[r2SCAN+rVV10] wolframite-type MgWO4, cobalt dopant on a tungsten site (Co_W), 25% Co (remark: doubtful): calculated largest energy gap near the Fermi level = 0.887 eV [lab value: MgWO4 (P2/c): optical gap = 4.17 eV (at an unstated temperature, by ultraviolet–visible spectroscopy, on a sample made by solid-state reaction)]
[hybrid DFT (HSE06)] orthorhombic Ba2SiO4 (Pnma): calculated largest energy gap near the Fermi level = 6.457 eV, calculated HOMO-LUMO energy gap ΔEHL = 6.457 eV
[DFT (r2SCAN)] Cs3KAg2Sb2 (Pm), neutral Sb-on-Ag antisite, 32-atom cell: calculated largest energy gap near the Fermi level = 0.930 eV, calculated HOMO-LUMO energy gap ΔEHL = 0.930 eV
[DD-RSH-CAM] SrNi2As2O8 (R-3), neutral oxygen vacancy defect (v_O) (4-fold site), 52-atom cell: calculated largest energy gap near the Fermi level = 5.005 eV, calculated HOMO-LUMO energy gap ΔEHL = 5.005 eV, net spin magnetisation per cell = 16 Bohr magnetons, maximum spin magnetic moment on a single atom = 1.855 Bohr magnetons
[hybrid DFT (HSE06)] Si2Se, S substituting for Se in a sheet, 1 in 16: calculated largest energy gap near the Fermi level = 0.709 eV, calculated HOMO-LUMO energy gap ΔEHL = 0.709 eV
[hybrid DFT (HSE06)] Ag2HgSiS4 (Pmn2_1), indium dopant on a mercury site (In_Hg), 1 in 4: calculated largest energy gap near the Fermi level = 1.345 eV, calculated HOMO-LUMO energy gap ΔEHL = 0.000 eV
[DFT (PBEsol)] SiN2 (Pa-3), cadmium dopant on a silicon site (Cd_Si), 1 in 16: calculated largest energy gap near the Fermi level = 3.850 eV, calculated HOMO-LUMO energy gap ΔEHL = 0.000 eV
[hybrid DFT (HSE06)] In3Ga2N5 (I-4m2), Sc substituting for In (site 2 of 2), 1 in 15: calculated largest energy gap near the Fermi level = 1.326 eV, calculated HOMO-LUMO energy gap ΔEHL = 1.326 eV